Computed values

Q: What does HSE06 hybrid DFT give for BiGaO3 in Pmc21, No. 26?
A: The computed direct gap Eg,dir is 3.919 eV.

Q: What does HSEsol give for a sheet of Hf3S4Se2 in P31m, No. 157 (4 ML)?
A: The computed direct gap Eg,dir is 2.168 eV.

Q: What does r2SCAN meta-GGA give for the (10-10) face of CsKNaP in P-3m1, No. 164 (13.5 Å thick) (remark: doubtful: the gap is so narrow that the bands may be crossed or inverted)?
A: The computed direct gap Eg,dir is 0.127 eV.

Q: What does HSE06 hybrid DFT give for the (001) face of CaGeO3 in C2/c, No. 15 (8.0 Å thick)?
A: The computed direct gap Eg,dir is 3.739 eV.

Task: estimate the sX-LDA result for the (001) face of TlO4Br in Pnma, No. 62 (3.8 Å thick).
Answer: computed direct gap Eg,dir 5.227 eV

Q: What does HSE12s give for Pt4S3Se5 in Pm, No. 6?
A: The computed direct gap Eg,dir is 0.964 eV.

Q: What does DFT (PBEsol) give for the (11-20) surface of KLuO2 in R-3m (6.7 Å film)?
A: The computed direct gap Eg,dir is 2.238 eV.

Q: What does HSEsol give for Ga2AlP3 in Cc, No. 9?
A: The computed direct gap Eg,dir is 2.607 eV.

Q: What does HSE06 hybrid DFT give for InGa4AsSb4 in Imm2, No. 44?
A: The computed direct gap Eg,dir is 0.643 eV.

Q: What does HISS+SOC give for the (010) surface of BaPbHgO2Br2 in Cm (4.1 Å film)?
A: The computed direct gap Eg,dir is 4.529 eV.

Q: What does DFT (PBEsol) give for the (11-20) face of Pb2CdSn2S5 in R-3m, No. 166 (8.1 Å thick)?
A: The computed direct gap Eg,dir is 1.161 eV.

Task: estimate the optB88-vdW result for a sheet of HfZrS2Se2 in C2/m, No. 12 (5 ML).
Answer: computed direct gap Eg,dir 0.787 eV

Task: estimate the HISS result for the (11-20) surface of Ba4SSe3 in R-3m (9.2 Å film).
Answer: computed direct gap Eg,dir 3.210 eV

Q: What does HISS give for the (100) face of KAg2PSe4 in I-42m, No. 121 (6.8 Å thick)?
A: The computed direct gap Eg,dir is 2.635 eV.

Measurements on bulk SiO2 (P42/mnm) find an optical gap of 8.75 eV (single crystal, 290 K, optical absorption threshold).
Q: What does HSE06 hybrid DFT give for the (001) surface of stishovite (SiO2) in P42/mnm (9.4 Å film)?
A: The computed direct gap Eg,dir is 4.516 eV.

Q: What does HSE06 hybrid DFT give for Ga2Ge2O7 in P21/c, No. 14?
A: The computed direct gap Eg,dir is 4.556 eV.